Calculated properties

According to r2SCAN meta-GGA, β-BaP2O6 has a refractive index for polarisation parallel to the a-axis of 1.633, a refractive index for polarisation parallel to the b-axis of 1.627 and a refractive index for polarisation parallel to the c-axis of 1.632. Experiment gives BaP2O6 (amorphous) a refractive index of 1.585 (at 589.3 nm, melt-quenched glass, nominal batch composition) and a refractive index of 1.5899 (at 546.06 nm, melt-quenched glass). According to r2SCAN meta-GGA, Pb2ZrTiO6 (P4mm) has a no of 2.453 and a refractive index for polarisation parallel to the c-axis of 2.388. Measurements on PbZr0.5Ti0.5O3 (alloy, P4mm) find a refractive index of 2.54 (film, ellipsometry at 633 nm). At the r2SCAN meta-GGA level, orthorhombic InSbSe3 (Cmc2_1) shows a refractive index for polarisation parallel to the a-axis of 3.724, a refractive index for polarisation parallel to the b-axis of 3.048 and a refractive index for polarisation parallel to the c-axis of 3.509. At the r2SCAN meta-GGA level, defect chalcopyrite In2HgTe4 shows a no of 3.127 and a refractive index for polarisation parallel to the c-axis of 3.096. According to r2SCAN meta-GGA, triclinic SnAg2SrSeS3 (P1) has a refractive index for light polarized at θ = 88° from z and φ = −131° from x of 2.401, a refractive index for light polarized at θ = 55° from z and φ = 137° from x of 2.635 and a refractive index for light polarized at θ = 36° from z and φ = −38° from x of 2.721. According to r2SCAN meta-GGA, triclinic FeSi4As4 (P1) has a refractive index for light polarized at θ = 42° from z and φ = −22° from x of 3.913, a refractive index for light polarized at θ = 84° from z and φ = 75° from x of 3.985 and a refractive index for light polarized at θ = 48° from z and φ = 170° from x of 4.143. According to r2SCAN meta-GGA, orthorhombic SnMgSr2O5 (Cmc2_1) has a refractive index for polarisation parallel to the a-axis of 1.947, a refractive index for polarisation parallel to the b-axis of 1.919 and a refractive index for polarisation parallel to the c-axis of 1.844. At the r2SCAN meta-GGA level, rhombohedral HfTaP3O12 (R3c) shows a no of 1.721 and a refractive index for polarisation parallel to the c-axis of 1.692.